SnS, sheet, on the lattice of PbS
functional: PBE
ionization potential (IP): 4.72 eV

anatase-type ZrO2
functional: PBEsol
second-order elastic constant C33: 221.0 GPa
second-order elastic constant C44: 17.32 GPa
Hill-averaged Poisson ratio: 0.404
longitudinal wave velocity of the polycrystalline aggregate: 6.950 km/s
v_t (polycrystal): 2.796 km/s
elastic Debye temperature θ_D: 390.3 K
observed: ZrO2 (phase not stated): Poisson's ratio 0.31 (ceramic, sintered), longitudinal speed of sound 7020 m/s, or 7.02 km/s (ceramic, sample density 5.70 g/cm3), transverse speed of sound 3.66 km/s (ceramic, sample density 5.70 g/cm3)

low cristobalite (SiO2)
functional: PBEsol
unit-cell parameter a: 5.047 Å
unit-cell edge length c: 7.038 Å
theoretical density: 2.226 g/cm^3
nearest-neighbor distance averaged over all atoms: 1.620 Å
distance from oxygen to the closest atom in its first coordination shell: 1.620 Å
first-shell O bond distance (max.): 1.620 Å
observed: a = 4.971, c = 6.918 Å (tetragonal), density 2.26 g/cm³ (cristobalite, X-ray density, phase in fly ash sintered at 1200 C, X-ray diffraction)

fct FePt, at a pressure of 5 GPa
functional: WC
electronic density of states near the Fermi level (within about 0.2 eV): 0.656 states/eV per atom
avg. Fermi velocity v_F: 5.133 10⁵ m/s
spin polarization near the Fermi level: -39.19 %
largest atomic spin magnetic moment: 2.967 Bohr magnetons
observed: FePt (P4/mmm): ordered moment 2.8 μB (for Fe, by neutron diffraction, on a bulk sample)

Co [Fm-3m]
functional: r2SCAN
theoretical density: 9.049 g/cm^3
nearest-neighbor distance averaged over all atoms: 2.482 Å
unit-cell parameter a: 3.510 Å
mean distance d_avg of the 12 nearest atoms from the Co site: 2.482 Å
observed: density 8.8 g/cm³ (fcc, 298 K), a = 3.544 Å (γ (β), face-centered cubic)

alpha-Cr2O3, at a pressure of 2.5 GPa
functional: rigid-ion Morse (force field)
volume: 9.7 Å³ per atom
observed: Cr2O3 (R-3c) at ambient pressure: volume 9.64 Å³/atom (diffraction)

Ti2B [Fd-3m]
functional: LDA
electronic density of states near the Fermi level (within about 0.4 eV): 0.861 states/eV per atom

GaB3SbAs3 [Ima2], Cm ordering, 42% unlike pairs
functional: PBEsol
theoretical density: 5.489 g/cm^3
nearest-neighbor distance averaged over all atoms: 2.163 Å
unit-cell parameter a: 7.221 Å
length of lattice vector b: 7.267 Å
unit-cell edge length c: 10.35 Å

Sr2HfRuO6 [I4/m], +2.4% uniaxial strain along [100]
functional: RPBE
net magnetization: 0.20 μB/atom

CdGa2O4 [I-4]
functional: PBEsol
remark: without LO-TO splitting
highest phonon wavenumber at q = 0 (without LO–TO splitting): 716 cm-1

CdPt3 [Pm-3m], on the lattice of MnPt3
functional: AM05
electronic density of states near the Fermi level (within about 0.2 eV): 0.792 states/eV per atom
avg. Fermi velocity v_F: 4.893 10⁵ m/s

Mo3CrN4 [P-3m1], -1.6% uniaxial strain along [1-100]
functional: PBEsol
calculated band-gap energy: 0.00 eV

Co4HfZrSi4 [Cmmm], shear strain of +1.8% between the [010] and [100] directions
functional: PBEsol
electronic density of states near the Fermi level (within about 0.2 eV): 0.521 states/eV per atom
E_strained − E_unstrained: 1.632 meV/atom
shear component of the stress tensor: 2.214 GPa

HfTiSe4 [Cmmm]
functional: WC
electronic density of states near the Fermi level (within about 0.2 eV): 0.149 states/eV per atom

Si2N2O [Cmc21], under biaxial strain of -1% in the (010) plane
functional: PBEsol
E_strained − E_unstrained: 2.408 meV/atom
average of the two in-plane principal stresses (tension taken as positive): -3.202 GPa

NaPbVO4 [Pnma]
functional: r2SCAN
net magnetization: 0.00 μB/atom

Pb2GeSiO8 [Cmm2]
functional: MACE-MPA-0 (machine-learned potential)
B_0: 156 GPa

cubic BaSnO3 [Pm-3m], started as P4mm
functional: GW (G0W0 from PBE)
calculated E_g (direct): 2.525 eV
observed: smallest direct gap 3.57 eV (cubic perovskite, single crystal, 300 K, STEM-EELS)

Ru5Pt3 [P-6m2], under biaxial strain of -2% in the (0001) plane
functional: r2SCAN
electronic density of states near the Fermi level (within about 0.2 eV): 1.006 states/eV per atom
E_strained − E_unstrained: 22.28 meV/atom
average of the two in-plane principal stresses (tension taken as positive): -13.35 GPa

ZrWMo2N4 [P-3m1], -2.4% biaxial strain in the (0001) plane
functional: PBE
unit-cell parameter a: 2.836 Å
unit-cell edge length c: 11.75 Å
theoretical density: 10.61 g/cm^3
nearest-neighbor distance averaged over all atoms: 2.167 Å
distance from molybdenum to the closest atom in its first coordination shell: 2.135 Å
first-shell Mo bond distance (max.): 2.206 Å

La2Al3In [Pmm2], +2% biaxial strain parallel to (001), zero out-of-plane strain
functional: PBE
electronic density of states near the Fermi level (within about 0.2 eV): 0.544 states/eV per atom

Sr3P4 [Fdd2]
functional: PBEsol
heat of formation: -1.00 eV atom⁻¹

RuCoAl2 [P4/mmm], at a pressure of 6 GPa
functional: r2SCAN
volume: 12.0 Å³ per atom

RuCoSi4 [R-3m], at a pressure of 16 GPa
functional: LAK
volume: 12.9 Å³ per atom

Cd2Zn2S3Se [P3m1], [1-100] axis strained by +3.6%, remaining dimensions unchanged
functional: PBE+D3
m_h* (harmonic average over directions): 0.366 m_e

SiH [P-3m1]
functional: rev-vdW-DF2
volume: 16.2 Å³ per atom
observed: volume 17.15 Å³/atom (diffraction)

Hf2ZrSe3Te3 [Cm], uniaxial strain ε = +2% along [010]
functional: PBE+D3(BJ)
unit-cell parameter a: 19.71 Å
length of lattice vector b: 3.873 Å
unit-cell edge length c: 6.374 Å
theoretical density: 7.290 g/cm^3
nearest-neighbor distance averaged over all atoms: 2.735 Å
distance from hafnium to the closest atom in its first coordination shell: 2.660 Å

PtAl7 [R-3m]
functional: PET-OMat-S (machine-learned potential)
second-order elastic constant C44: 25.97 GPa
Hill-averaged Poisson ratio: 0.381
longitudinal wave velocity of the polycrystalline aggregate: 4.796 km/s
v_t (polycrystal): 2.101 km/s
elastic Debye temperature θ_D: 279.1 K

MgSn2Zn5Te8 [P3m1]
functional: PBEsol
remark: doubtful: it includes the strain energy of another functional's geometry
heat of formation: -0.30 eV atom⁻¹

anti-CdCl2-type Cs2O [R-3m], under biaxial strain of -1.5% in the (0001) plane
functional: PBEsol
lowest Γ-point phonon frequency excluding acoustic modes (imaginary reported as negative): 50.81 cm-1

Cd4ZnHgTe6 [Pm]
functional: HSE06@PBE
calculated band-gap energy: 1.14 eV

cubic GeTe
functional: PBEsol
calculated E_g (direct): 0.199 eV